Computed values

Calculations on K2 Ni1 O2 Sr2 Te2 (I4/mmm, tetragonal) with PBEsol+U (remark: not the ground state) yield a net moment of 0.22 μB/atom.

Calculations on Mn2AlB2 MAB phase (Cmmm) with LDA yield a net moment of 0.00 μB/atom.

Calculations on pyrochlore Lu2V2O7 (uniaxial strain ε = +1.2% along [110]) with HSE06 yield a net moment of 0.18 μB/atom. In the lab, unstrained Lu2V2O7 (pyrochlore, Fd-3m) shows a saturation moment per atom of 0.169 μB (4.2 K).

With r2SCAN, we obtain for Co2LiSn (Fm-3m) (on the lattice of Co2FeSn) a net moment of 0.00 μB/atom.

Calculations on Ir2 Sm1 Sn2 (I4/mmm, tetragonal) with r2SCAN yield a net moment of 1.16 μB/atom.

With r²SCAN+D3(BJ), we obtain for Ti2CuAl3 (R-3m) (+0.75% biaxial strain in the (11-20) plane) a net moment of 0.30 μB/atom.

Calculations on Co1 Fe1 Ni5 Pt1 (P4/mmm, tetragonal) with WC yield a net moment of 1.01 μB/atom.

Calculations on TaVIr2O8 (Immm) (+1% biaxial strain in the (001) plane) with HISS yield a net moment of 0.00 μB/atom.

Calculations on ordered Cs0.5Rb1.5CuO2 (Amm2, orthorhombic) with r²SCAN+rVV10 yield a net moment of 0.20 μB/atom.

With optB88-vdW+SOC, we obtain for Au3 Cr1 (Pm-3m, cubic) a net moment of 1.13 μB/atom.

With PBEsol+SOC, we obtain for Mn1 N2 Sn1 (I-42d, tetragonal) (remark: not the ground state) a net moment of 1.24 μB/atom.

With LDA, we obtain for Ba2CrNbO6 (Fm-3m) (remark: not the ground state) a net moment of 0.30 μB/atom.

Calculations on Rh1 Si2 V2 (P4/mbm, tetragonal) (keeping the Ti2RhSi2 lattice) with r²SCAN+D3(BJ)-ATM yield a net moment of 0.59 μB/atom.

With HISS, we obtain for Co3 Ga4 Mn1 (P4/mmm, tetragonal) (uniaxial strain ε = +3% along [001]) a net moment of 1.05 μB/atom.

Calculations on Mn1 Te2 Zn1 (P-4m2, tetragonal) with MGGAC yield a net moment of 0.00 μB/atom.

Calculations on L10 NiPt (P4/mmm, tetragonal) with r²SCAN+SOC yield a net moment of 0.61 μB/atom. When Ni0.5Pt0.5 (alloy, Fm-3m) is measured, the saturation moment per atom is 0.22 μB (average moment per atom).